Calculated properties

tetragonal Rb3Na2Br5 (space group I4/mmm), (001) in-plane biaxial strain of +4.5% / r2SCAN+D3(BJ) / volume 38 Å³ per atom
hcp Ge (space group P6_3/mmc) / r²SCAN / volume 19 Å³ per atom [lab value: Ge (Fd-3m): volume 22.64 Å³/atom (298 K, diffraction)]
trigonal In2GaAlN4 (space group P3m1), under uniaxial strain of -1.2% in the [0001] direction / GGA-PBEsol / volume 13 Å³ per atom
tetragonal AgScBi2O7 (space group I-4m2), P = 2.5 GPa / GGA-PBEsol / volume 15 Å³ per atom
trigonal LiMg2 (space group P-3m1), under uniaxial strain of +2.25% in the [11-20] direction / PET-OMat-S (machine-learned potential) / volume 22 Å³ per atom
hexagonal CrMoCN (space group P-6m2), P = 2 GPa / PET-MAD-S 1.6 (machine-learned potential) / volume 9 Å³ per atom
rhombohedral Ga2SbBi (space group R3m) / GGA-PBEsol / volume 30 Å³ per atom
tetragonal InGaSeTe (space group P4mm) / GGA-PBEsol / volume 23 Å³ per atom
tetragonal HfZrSi2O8 (space group I-4m2), (001) in-plane biaxial strain of -3% / MACE-MPA-0 (machine-learned potential) / volume 11 Å³ per atom
rhombohedral Li2TaNbS6 (space group R3), (0001) in-plane biaxial strain of +2% / GGA-PBE / volume 20 Å³ per atom
D022 VPt3, under uniaxial strain of -2% in the [110] direction / PET-OMat-S (machine-learned potential) / volume 15 Å³ per atom [lab value: unstrained VPt3 (I4/mmm): volume 14.36 Å³/atom (diffraction)]
hcp Hf / GGA-PBEsol / volume 22 Å³ per atom [lab value: volume 22.38 Å³/atom (diffraction)]
orthorhombic NaMgF3 (space group Pnma) / GGA-PBEsol / volume 11 Å³ per atom [lab value: volume 11.16 Å³/atom (100 K, diffraction)]
rhombohedral Al2InGaO6 (space group R3), under uniaxial strain of +1.6% in the [11-20] direction / GGA-PBEsol / volume 10 Å³ per atom
monoclinic Na3PS2Se2 (space group Cc), ordered P1 structure / MACE-MPA-0 (machine-learned potential) / volume 24 Å³ per atom
hexagonal WSe3 (space group P6/mmm) / PBE+D3(BJ) / volume 32 Å³ per atom
tetragonal LiPt6Zn (space group P4/mmm) / r²SCAN / volume 15 Å³ per atom
orthorhombic HfZrO4 (space group Pban) / r²SCAN / volume 11 Å³ per atom
monoclinic Y6ScGaN8 (space group C2/m) / GGA-PBEsol / volume 13 Å³ per atom
Fe5Co6Pt (space group Pmmm) / DFT-LDA / volume 11 Å³ per atom
orthorhombic CoWP (space group Pnma), under uniaxial strain of +2% in the [010] direction / PET-OMat-S (machine-learned potential) / volume 12 Å³ per atom
Hf3Co3Ge2Si (space group P-6) / GGA-PBEsol / volume 15 Å³ per atom
rhombohedral Ga2NAs (space group R3m) / GGA-PBEsol / volume 17 Å³ per atom
B2 TiRu (space group Pm-3m) / GGA-PBE / volume 15 Å³ per atom [lab value: volume 14.42 Å³/atom (diffraction)]
SrCaTi2O6 (space group Cmcm) / GGA-PBEsol / volume 11 Å³ per atom
monoclinic W2Mo2S7Se (space group Pm), (001) in-plane biaxial strain of -0.5% / MACE-MPA-0+D3(BJ) (machine-learned potential) / volume 18 Å³ per atom
MoSeTe (space group P63mc) / PBE+D3(BJ) / volume 22 Å³ per atom
cubic Be4CuAl (space group F-43m), (110) in-plane biaxial strain of -4.5% / GGA-PBE / volume 9 Å³ per atom
Ni2SSe (space group P4mm) / DFT-LDA / volume 16 Å³ per atom
rhombohedral CdMnO2 (space group R-3m), (0001) in-plane biaxial strain of -1.2% / SevenNet-l3i5 (machine-learned potential) / volume 12 Å³ per atom
orthorhombic HfTiSi2 (space group Pmmm) / PET-OMat-S (machine-learned potential) / volume 16 Å³ per atom
tetragonal Pb5STe4 (space group I4/mmm) / AM05 / volume 33 Å³ per atom